{"formula": "Li₃PTe₄", "sg": "Pmn2₁", "xc": "BLYP", "volume [Å³/atom]": 32.8}
{"formula": "Hf5In2", "sg": "C2/m", "xc": "DFT (r2SCAN)", "volume [Å³/atom]": 22.0}
{"formula": "TlFeS2", "sg": "C2/m", "xc": "DFT (PBEsol)", "remark": "not the ground state; doubtful", "volume [Å³/atom]": 20.7, "measured": "volume 23.69 Å³/atom (diffraction)"}
{"formula": "CoSiGe", "sg": "F-43m", "xc": "HSEsol", "volume [Å³/atom]": 13.0}
{"formula": "Rb₂TiBr₄I₂", "sg": "C2/m", "xc": "DFT (r2SCAN)", "volume [Å³/atom]": 36.2}
{"formula": "YLuBi₂O₈", "sg": "C2", "xc": "SevenNet-0 (machine-learned potential)", "volume [Å³/atom]": 13.5}
{"formula": "Sr4AuGa", "sg": "P4/mmm", "xc": "DFT (r2SCAN)", "volume [Å³/atom]": 36.9}
{"formula": "In₂AsSb", "sg": "C2/m", "xc": "PET-OMAD-S (machine-learned potential)", "volume [Å³/atom]": 25.0}
{"formula": "Pb₂PdCl₆", "sg": "P2₁/c", "xc": "CHGNet 0.3.0 (machine-learned potential)", "volume [Å³/atom]": 27.6}
{"formula": "CdSiP₂ chalcopyrite", "xc": "DFT (PBEsol)", "volume [Å³/atom]": 20.9}
{"formula": "Hf₄CN", "sg": "Cmmm", "xc": "DFT (r2SCAN)", "volume [Å³/atom]": 15.7}
{"formula": "ScAg₄", "sg": "I4/m", "xc": "SevenNet-0 (machine-learned potential)", "volume [Å³/atom]": 18.5, "measured": "volume 17.58 Å³/atom (diffraction)"}
{"formula": "2H-NbTe2", "sg": "P63/mmc", "xc": "rev-vdW-DF2", "volume [Å³/atom]": 27.5, "measured": "NbTe2 (C2/m): volume 26.20 Å³/atom (diffraction)"}
{"formula": "V₆Cr₄MoIn", "sg": "Immm", "xc": "DFT (r2SCAN)", "volume [Å³/atom]": 13.3}
{"formula": "WTiO₄", "sg": "I4₁md", "xc": "PET-OMAD-S (machine-learned potential)", "volume [Å³/atom]": 10.8}
{"formula": "Mo₆MnFeAl₄C₄", "sg": "Cm", "xc": "DFT (r2SCAN)", "volume [Å³/atom]": 12.7}